Compound & Space group & Case & Method & Remark & Result & experiment \\
\hline
CoAuCu & P3m1, #156 & pressure: 5 GPa & DFT-PBE & - & volume strain ε$_{V}$ -2.966 % & - \\
AuNi$_{2}$Sn & Amm2, #38 & - & MACE-MPA-0 (machine-learned potential) & - & volume 15 Å³/atom & - \\
InGa$_{2}$AlO$_{6}$ & Cm, #8 & under biaxial strain of +0.8% in the (001) plane & DFT-PBE & - & E(ε) − E(0) 0.896 meV per atom; average in-plane stress (σ$_{xx}$ + σ$_{yy}$)/2 (tensile > 0) 1.817 GPa & - \\
Lu$_{2}$TaNbO$_{8}$ & Immm, #71 & under uniaxial strain of +2.4% in the [001] direction & PET-OMAD-S (machine-learned potential) & - & volume 13 Å³/atom & - \\
LaCu$_{2}$ & P6/mmm, #191 & pressure: 2 GPa & PBE+SOC & - & electronic DOS in a window of about ±0.2 eV centered on the Fermi energy 0.644 states/eV per atom; mean magnitude of the group velocity on the Fermi surface 5.149 10⁵ m/s & - \\
half-Heusler YNiBi & - & under biaxial strain of +3% in the (001) plane & PET-OMAD-S (machine-learned potential) & - & softest optical mode frequency at q = 0 (negative if unstable) 128.5 cm^-1 & - \\
PbSrTi$_{2}$O$_{6}$ & P4/mmm, #123 & - & DFT (LDA) & - & calculated energy gap 1.5 eV & Pb0.5Sr0.5TiO3 (alloy): optical gap = 3.55 eV (film) \\
ErZnPb & F$\bar{4}$3m, #216 & - & DFT-PBEsol & not the ground state & magnetic moment per atom 0.8 Bohr magnetons per atom & - \\
MgCd$_{2}$SSe$_{2}$ & P$\bar{3}$m1, #164 & lattice parameters set to MgPb$_{2}$SSe$_{2}$ values & r2SCANh & - & calculated smallest direct gap 1.270 eV & - \\
AlSc$_{2}$Ga$_{3}$N$_{6}$ & P3m1, #156 & - & PET-MAD-S 1.6 (machine-learned potential) & - & G$_{VRH}$ 138.2 GPa; polycrystalline Young's modulus (Hill) 347.4 GPa; stiffness matrix element C11 473.8 GPa; stiffness matrix element C12 148.5 GPa; stiffness matrix element C13 97.37 GPa; stiffness matrix element C33 511.6 GPa & - \\
ZrPt2NiGe4 & Pm & - & DFT-PBEsol & - & smallest first-neighbour distance of platinum 2.511 Å; maximum first-shell Pt–neighbour separation r$_{max}$ 3.049 Å & - \\
Ta6C2N & P312 & -0.75% biaxial strain in the (0001) plane & DFT-PBE & - & strain along the (0001) plane normal 0.601 % & - \\
Li$_{2}$O & Pn$\bar{3}$m, #224 & - & DFT-PBE & doubtful; without LO-TO splitting & highest-frequency Γ mode without LO–TO splitting 735 cm^-1 & Li2O (antifluorite, Fm-3m): highest zone-centre phonon = 520 cm⁻¹ (powder, Raman spectroscopy) \\
InGaAlP$_{3}$ & Imm2, #44 & - & GFN1-xTB (tight binding) & without LO-TO splitting & highest-frequency Γ mode without LO–TO splitting 380 cm^-1 & - \\
CaCdHg6S8 & P-42m & - & HSE06@PBE & - & calculated smallest direct gap 1.004 eV & - \\
Li$_{2}$TlIn & F$\bar{4}$3m, #216 & - & PET-OMat-S (machine-learned potential) & - & formation energy per atom -0.2 eV per atom & - \\